L12 Pt₃Ag [#221], -1.6% strain applied along the [001] axis by r2SCAN → average volume per atom 16 Å3/atom [lab value: unstrained Pt3Ag (Pm-3m): volume = 14.83 Å³/atom (diffraction)]